{"formula": "cubic lithium alanate", "sg": "P4̄3m", "case": "under biaxial strain of +1.5% in the (110) plane", "xc": "DFT-PBE", "average volume per atom [Å3/atom]": 11.4, "experiment": "unstrained LiAlH4 (P21/c): volume 11.47 Å³/atom (diffraction)"}
{"formula": "rhombohedral Ni₄AgCuSn₂", "sg": "R3̄m", "case": "+2.4% uniaxial deformation along [11̄00], cell otherwise fixed", "xc": "DFT-PBE", "density of states within about 0.2 eV of the Fermi energy [states/eV per atom]": 0.579, "strain energy [meV per atom]": 5.146, "applied uniaxial stress (σ > 0 for tension) [GPa]": 4.751}
{"formula": "monoclinic Cd₂HgZnSe₄", "sg": "Cm", "xc": "PET-OMat-S (machine-learned potential)", "modulus of rigidity (Hill average) [GPa]": 17.28, "Young's modulus (Voigt–Reuss–Hill average) [GPa]": 46.03, "Poisson's ratio (Hill)": 0.332, "polycrystalline longitudinal sound velocity [km s⁻¹]": 3.416, "transverse acoustic velocity vT in polycrystalline form [km s⁻¹]": 1.713, "Debye temperature from elastic wave velocities [K]": 187.4}
{"formula": "cubic palladium monoantimonide", "sg": "Fm3̄m", "xc": "DFT-PBE", "mass density [g/cm3]": 8.869, "mean nearest-neighbour (NN) spacing [Å]": 2.775, "lattice parameter a [Å]": 5.549, "minimum Pd–neighbor distance d_min [Å]": 2.775, "experiment": "PdSb (sudburyite, P63/mmc): density 9.41 g/cm³ (calculated from X-ray cell)"}
{"formula": "rhombohedral Mg₂CdHg₃O₆", "sg": "R3", "case": "under biaxial strain of +2% in the (0001) plane", "xc": "r2SCAN+rVV10", "strain energy [meV per atom]": 3.736, "average in-plane normal stress (+ tensile, − compressive) [GPa]": 1.950}
{"formula": "vanadium(IV) oxide(R)", "case": "under biaxial strain of -1.6% in the (100) plane", "xc": "DFT-PBEsol", "c-axis lattice parameter [Å]": 2.762, "mass density [g/cm3]": 4.827, "mean nearest-neighbour (NN) spacing [Å]": 1.898, "distance from oxygen to the closest atom in its first coordination shell [Å]": 1.898, "distance from oxygen to the furthest atom in its first coordination sphere [Å]": 1.916, "lattice strain perpendicular to the (100) planes [%]": 1.889, "experiment": "unstrained VO2 (tetragonal VO2(R), P42/mnm): a = 4.554, c = 2.856 Å (above the 68 C transition); unstrained VO2 (tetragonal, P42/mnm): density 4.65 g/cm³ (theoretical density)"}
{"formula": "trigonal InGaN₂", "sg": "P3m1", "case": "+2% biaxial (0001) strain at constant perpendicular cell length", "xc": "GLLB-SC", "calculated smallest valence-to-conduction band gap at the same k-point [eV]": 0.917, "experiment": "In0.5Ga0.5N (alloy, wurtzite, P63mc): band gap 1.75 eV (film, 295 K, optical absorption)"}
{"formula": "rhombohedral lead(II) titanate", "sg": "R3m", "xc": "DFT-PBE", "lowest Γ-point phonon frequency excluding acoustic modes (imaginary reported as negative) [cm-1]": 64.50}
{"formula": "cubic FeCo₃", "sg": "Pm3̄m", "xc": "PET-OMat-S (machine-learned potential)", "polycrystalline longitudinal sound velocity [km s⁻¹]": 5.705, "transverse acoustic velocity vT in polycrystalline form [km s⁻¹]": 2.952, "Debye temperature from elastic wave velocities [K]": 441.6}
{"formula": "monoclinic Ge₃SiO₈", "sg": "C2", "case": "+3% uniaxial deformation along [100], cell otherwise fixed", "xc": "DFT-PBE", "remark": "doubtful", "hole effective mass mh* harmonically averaged over directions [m_e]": 2.946}
{"formula": "A15 Mo3Os", "sg": "Pm-3n", "xc": "DFT-PBE", "average volume per atom [Å3/atom]": 15.5, "experiment": "volume 15.34 Å³/atom (diffraction)"}
{"formula": "orthorhombic LiNb₂O₅", "sg": "Cmmm", "case": "+2.25% [010] uniaxial strain", "xc": "DFT-PBE", "density of states within about 0.2 eV of the Fermi energy [states/eV per atom]": 0.233}
{"formula": "monoclinic SnWO₅", "sg": "Cc", "case": "-2% [010] uniaxial strain", "xc": "DFT-r2SCAN", "remark": "doubtful", "electron effective mass m* [m_e]": 1.37}
{"formula": "orthorhombic TiW₂NbSi₄", "sg": "Pmm2", "case": "+2% uniaxial deformation along [010], cell otherwise fixed", "xc": "DFT-r2SCAN", "mean nearest-neighbour (NN) spacing [Å]": 2.614, "distance from tungsten to the closest atom in its first coordination shell [Å]": 2.580, "distance from tungsten to the furthest atom in its first coordination sphere [Å]": 3.119}
{"formula": "rhombohedral KSn₄P₃O₁₂", "sg": "R3c", "xc": "DFT-PBE", "lattice parameter a [Å]": 10.10, "c-axis lattice parameter [Å]": 25.21, "mass density [g/cm3]": 3.578, "mean nearest-neighbour (NN) spacing [Å]": 1.737, "distance from oxygen to the closest atom in its first coordination shell [Å]": 1.551, "distance from oxygen to the furthest atom in its first coordination sphere [Å]": 1.560, "experiment": "a = 9.712, c = 24.363 Å (X-ray diffraction), density 3.999 g/cm³ (X-ray density, X-ray diffraction)"}
{"formula": "willemite-II trisilicon tetranitride", "case": "at 12 GPa", "xc": "PBE0@PBE", "calculated smallest valence-to-conduction band gap at the same k-point [eV]": 6.574, "experiment": "Si3N4 (Fd-3m) at ambient pressure: band gap 4.85 eV (powder, soft X-ray emission and absorption)"}